{"compound": "AgLaOS", "space_group": "P4/nmm, #129", "method": "DFT-HSE06", "electronic permittivity": 5.85, "refractive index": 2.42, "birefringence": 0.079, "reflectance below the gap": 0.172, "electronic polarisability [Å³ per formula unit]": 11.1}
{"compound": "AgClO4Pb4", "space_group": "P4/n, #85", "method": "DFT-HSE06", "electronic permittivity": 5.05, "refractive index": 2.25, "birefringence": 0.034, "reflectance below the gap": 0.148, "electronic polarisability [Å³ per formula unit]": 28.5}
{"compound": "KSbZn", "space_group": "P63/mmc, #194", "method": "r2SCAN and r2SCAN+rVV10", "electronic permittivity": 9.40, "ionic permittivity": 2.99, "refractive index": 3.07, "birefringence": 1.265, "reflectance below the gap": 0.258, "electronic polarisability [Å³ per formula unit]": 16.0}
{"compound": "C4H6AgN3", "space_group": "I-42d", "method": "r2SCAN and r2SCAN+rVV10", "electronic permittivity": 3.05, "refractive index": 1.75, "birefringence": 0.050, "reflectance below the gap": 0.074, "electronic polarisability [Å³ per formula unit]": 13.1, "highest polar longitudinal frequency [cm-1]": 3128}
{"compound": "Ba2YCr3O7", "space_group": "Pmmm", "method": "DFT-HSE06", "electronic permittivity": 5.66, "refractive index": 2.38, "birefringence": 0.383, "reflectance below the gap": 0.166, "electronic polarisability [Å³ per formula unit]": 25.4}
{"compound": "Ba2SiTe4", "space_group": "P21/m, #11", "method": "r2SCAN and r2SCAN+rVV10", "electronic permittivity": 6.48, "refractive index": 2.54, "birefringence": 0.094, "reflectance below the gap": 0.190, "electronic polarisability [Å³ per formula unit]": 40.0, "highest polar longitudinal frequency [cm-1]": 370}
{"compound": "AlInIrO6", "space_group": "P-31c, #163", "method": "r2SCAN and HSE06", "electronic permittivity": 6.77, "ionic permittivity": 10.8, "refractive index": 2.60, "birefringence": 0.256, "reflectance below the gap": 0.198, "electronic polarisability [Å³ per formula unit]": 15.4}
{"compound": "CdClHO", "space_group": "P63mc, #186", "method": "r2SCAN and r2SCAN+rVV10", "electronic permittivity": 3.40, "ionic permittivity": 4.35, "refractive index": 1.84, "birefringence": 0.061, "reflectance below the gap": 0.088, "electronic polarisability [Å³ per formula unit]": 6.24}
{"compound": "AlCu2GaO4", "space_group": "P-3m1, #164", "method": "DFT-r2SCAN", "electronic permittivity": 5.36, "ionic permittivity": 4.06, "refractive index": 2.32, "birefringence": 0.334, "reflectance below the gap": 0.157, "electronic polarisability [Å³ per formula unit]": 11.8}
{"compound": "FeCH3PO3·H2O", "space_group": "P21, #4", "method": "r2SCAN+rVV10 and HSE06", "electronic permittivity": 2.51, "ionic permittivity": 2.49, "refractive index": 1.58, "birefringence": 0.042, "reflectance below the gap": 0.051, "electronic polarisability [Å³ per formula unit]": 9.25}
{"compound": "kusachiite (Bi2CuO4)", "method": "PBEsol+U", "electronic permittivity": 6.92, "ionic permittivity": 15.5, "refractive index": 2.63, "birefringence": 0.165, "reflectance below the gap": 0.202, "electronic polarisability [Å³ per formula unit]": 16.4}
{"compound": "AgCoF6In", "space_group": "P-31c, #163", "method": "DFT-HSE06", "electronic permittivity": 2.30, "refractive index": 1.52, "birefringence": 0.051, "reflectance below the gap": 0.042, "electronic polarisability [Å³ per formula unit]": 9.54}
{"compound": "YBiTe3", "space_group": "R3m", "method": "DFT-HSE06", "electronic permittivity": 12.6, "refractive index": 3.55, "birefringence": 0.507, "reflectance below the gap": 0.314, "electronic polarisability [Å³ per formula unit]": 32.7}
{"compound": "BCrO4Pb", "space_group": "Pnma, #62", "method": "r2SCAN+U and HSE06", "electronic permittivity": 4.37, "ionic permittivity": 6.38, "refractive index": 2.09, "birefringence": 0.152, "reflectance below the gap": 0.124, "electronic polarisability [Å³ per formula unit]": 10.8}
{"compound": "Ag2Ba2CoO2Se2", "space_group": "I4/mmm, #139", "method": "r2SCAN and PBEsol+U", "electronic permittivity": 7.86, "ionic permittivity": 11.9, "refractive index": 2.80, "birefringence": 0.042, "reflectance below the gap": 0.225, "electronic polarisability [Å³ per formula unit]": 29.8}
{"compound": "Ba2SrIrO6", "space_group": "Fm-3m", "method": "DFT-HSE06", "electronic permittivity": 4.73, "refractive index": 2.17, "birefringence": 0.000, "reflectance below the gap": 0.137, "electronic polarisability [Å³ per formula unit]": 20.8}
{"compound": "beta-CuI", "space_group": "P-3m1, #164", "method": "r2SCAN and r2SCAN+rVV10", "electronic permittivity": 5.35, "ionic permittivity": 2.10, "refractive index": 2.31, "birefringence": 0.109, "reflectance below the gap": 0.157, "electronic polarisability [Å³ per formula unit]": 7.40, "measured": "CuI (F-43m): electronic permittivity = 4.84, refractive index = 2.346 (at 589.3 nm)"}
{"compound": "GaSb", "space_group": "P42/mnm", "method": "DFT-HSE06", "electronic permittivity": 12.3, "refractive index": 3.51, "birefringence": 0.153, "reflectance below the gap": 0.310, "electronic polarisability [Å³ per formula unit]": 11.3, "measured": "GaSb (F-43m): electronic permittivity = 14.44 (300 K, reflectance and oscillator fit), refractive index = 3.8 (optical region)"}
{"compound": "Ba6Ti5OS15", "space_group": "C2221", "method": "DFT-r2SCAN", "electronic permittivity": 7.72, "ionic permittivity": 37.7, "refractive index": 2.78, "birefringence": 0.190, "reflectance below the gap": 0.222, "electronic polarisability [Å³ per formula unit]": 105}
{"compound": "MgGaRhO4", "space_group": "Imma", "method": "DFT-HSE06", "electronic permittivity": 4.39, "refractive index": 2.10, "birefringence": 0.104, "reflectance below the gap": 0.125, "electronic polarisability [Å³ per formula unit]": 9.26}
{"compound": "Na4NpO5", "space_group": "I4/m, #87", "method": "r2SCAN and HSE06", "electronic permittivity": 3.18, "ionic permittivity": 7.24, "refractive index": 1.78, "birefringence": 0.058, "reflectance below the gap": 0.079, "electronic polarisability [Å³ per formula unit]": 12.9}
{"compound": "Cu5Li2O14Si4", "space_group": "P-1, #2", "method": "DFT-HSE06", "electronic permittivity": 3.20, "refractive index": 1.79, "birefringence": 0.151, "reflectance below the gap": 0.080, "electronic polarisability [Å³ per formula unit]": 27.3}
{"compound": "Mg4P6N12Te", "space_group": "I-43m", "method": "DFT-r2SCAN", "electronic permittivity": 3.88, "ionic permittivity": 3.89, "refractive index": 1.97, "birefringence": 0.000, "reflectance below the gap": 0.107, "electronic polarisability [Å³ per formula unit]": 34.8}
{"compound": "La2GeRuO8", "space_group": "C2", "method": "r2SCAN and HSE06", "remark": "has imaginary modes", "electronic permittivity": 4.70, "refractive index": 2.17, "birefringence": 0.137, "reflectance below the gap": 0.136, "electronic polarisability [Å³ per formula unit]": 21.2, "highest polar longitudinal frequency [cm-1]": 810}
{"compound": "NiP4O11", "space_group": "P-1", "method": "DFT-HSE06", "electronic permittivity": 2.56, "refractive index": 1.60, "birefringence": 0.016, "reflectance below the gap": 0.053, "electronic polarisability [Å³ per formula unit]": 16.0}
{"compound": "CdCl2-type CoCl2", "space_group": "R-3m", "method": "DFT-HSE06", "electronic permittivity": 3.41, "refractive index": 1.85, "birefringence": 0.192, "reflectance below the gap": 0.089, "electronic polarisability [Å³ per formula unit]": 6.67, "measured": "refractive index = 1.51 (at 630 nm)"}
{"compound": "MnO8Ta2Zn2", "space_group": "C2/c, #15", "method": "r2SCAN+U and HSE06", "electronic permittivity": 4.19, "ionic permittivity": 13.5, "refractive index": 2.05, "birefringence": 0.063, "reflectance below the gap": 0.118, "electronic polarisability [Å³ per formula unit]": 18.4}
{"compound": "hexagonal F6K2Si", "space_group": "P63mc, #186", "method": "DFT-r2SCAN", "electronic permittivity": 1.91, "ionic permittivity": 3.62, "refractive index": 1.38, "birefringence": 0.007, "reflectance below the gap": 0.026, "electronic polarisability [Å³ per formula unit]": 6.91, "measured": "F6K2Si (Fm-3m): refractive index = 1.34 (at 589 nm)"}
{"compound": "F6MgMn2", "space_group": "P42/mnm, #136", "method": "DFT-HSE06", "electronic permittivity": 2.16, "refractive index": 1.47, "birefringence": 0.025, "reflectance below the gap": 0.036, "electronic polarisability [Å³ per formula unit]": 7.40}
{"compound": "F6OSn4", "space_group": "P212121, #19", "method": "DFT-HSE06", "electronic permittivity": 3.32, "refractive index": 1.82, "birefringence": 0.014, "reflectance below the gap": 0.085, "electronic polarisability [Å³ per formula unit]": 22.4}
{"compound": "GeN2OSi", "space_group": "Cm, #8", "method": "DFT-HSE06", "electronic permittivity": 3.40, "refractive index": 1.85, "birefringence": 0.106, "reflectance below the gap": 0.088, "electronic polarisability [Å³ per formula unit]": 6.76}
{"compound": "HfSnTe4", "space_group": "Cmc21, #36", "method": "r2SCAN and r2SCAN+rVV10", "electronic permittivity": 12.7, "ionic permittivity": 3.72, "refractive index": 3.56, "birefringence": 0.849, "reflectance below the gap": 0.315, "electronic polarisability [Å³ per formula unit]": 36.1}